DFT results

We ran DFT (PBEsol) on the NaCl-type cadmium sulfide(110) surface (5.7 Å film) and found that its calculated E_gap is 0.00 eV. In the lab, bulk CdS (hexagonal (greenockite)) shows a band gap of 2.42 eV (direct). When the K₂HCl(112̄0) surface [R3̄m] (8.6 Å film) is calculated with vdW-DF2, the calculated E_gap is 3.36 eV. We ran DFT (r2SCAN) on the TiFeB₂(100) surface [Pmn2₁] (6.0 Å film) (remark: not the ground state) and found that its calculated E_gap is 0.00 eV. We ran PBE+D3(BJ) on ordered WS₁.₅Te₀.₅ [Pmc2₁] and found that its calculated E_gap is 0.76 eV. We ran HSEsol on SnSi2CGe2 [P3m1] and found that its calculated E_gap is 0.00 eV. We ran HSE06@PBE on an isolated sheet of tungsten sulfoselenide [C2/m] (1 layer) and found that its calculated E_gap is 2.29 eV. Measurements on WSeS (P3m1) find an optical gap of 1.9 eV (film, 1 layer, 0 K, photoluminescence). We ran vdW-DF-cx on the TiVO₄(100) surface [P4̄2₁m] (6.8 Å film) and found that its calculated E_gap is 0.00 eV. We ran PBE0@PBE on K₄ZnP₂ [R3̄m] and found that its calculated E_gap is 2.28 eV. We ran DFT (PBE) on Al₂In₂BP₅ [Cm] and found that its calculated E_gap is 0.76 eV. We ran DFT (PBE) on PbSnTe₂ [R3̄m] and found that its calculated E_gap is 0.20 eV. When the ordered Mg₀.₅Hg₀.₅Se(112̄0) surface [P3m1] (4.3 Å film) is calculated with HSE06@PBE, the calculated E_gap is 3.03 eV. We ran DFT (PBEsol) on TlTaS3 [Pnma] and found that its calculated E_gap is 0.55 eV. Experiment gives it a band gap of 0.78 eV (chain structure of edge-sharing double octahedra, powder, optical measurement). When the In₆As₃SbP₂(101̄0) surface [P31m] (19.3 Å film) is calculated with DFT (r2SCAN), the calculated E_gap is 0.88 eV. When ZrWO₄ [Pc] is calculated with vdW-DF-cx, the calculated E_gap is 0.00 eV. When the Ge₅Si(112̄0) surface [P3m1] (6.1 Å film, hydrogen-capped) is calculated with hybrid DFT (HSE06), the calculated E_gap is 1.97 eV. When SrCaTi2O6 [I-42m] is calculated with PBE0, the calculated E_gap is 4.36 eV. We ran PBE+D4 on potassium iodide [Pm3̄m] and found that its calculated E_gap is 3.24 eV. Experimentally, KI (B1 (NaCl-type), Fm-3m) has a band gap of 6.2 eV. When the MgZn₂O₃(010) surface [Imm2] (19.4 Å film) is calculated with HSE06@PBE, the calculated E_gap is 3.31 eV. In experiments on MgZn2O3 (alloy, P63mc), the band gap is 3.99 eV (film, optical transmission). When tetragonal zircon bismuth vanadate [I4₁/amd] is calculated with HSEsol, the calculated E_gap is 3.65 eV. We ran PBE+D3(BJ) on ordered Hf₀.₅Zr₀.₅Cl₄ [P2] and found that its calculated E_gap is 3.61 eV. We ran DFT (PBE) on the MgSnSSe(112̄0) surface [R3m] (7.8 Å film) and found that its calculated E_gap is 1.31 eV. We ran PBE0 on AlIn3Ga2P2Sb4 [C2] and found that its calculated E_gap is 1.28 eV. When scheelite-type potassium pertechnetate is calculated with DFT (PBEsol), the calculated E_gap is 3.43 eV. We ran r²SCAN+D3(BJ) on the (11-20) surface of Li3As [P6/mmm] (4.5 Å film) and found that its calculated E_gap is 1.35 eV.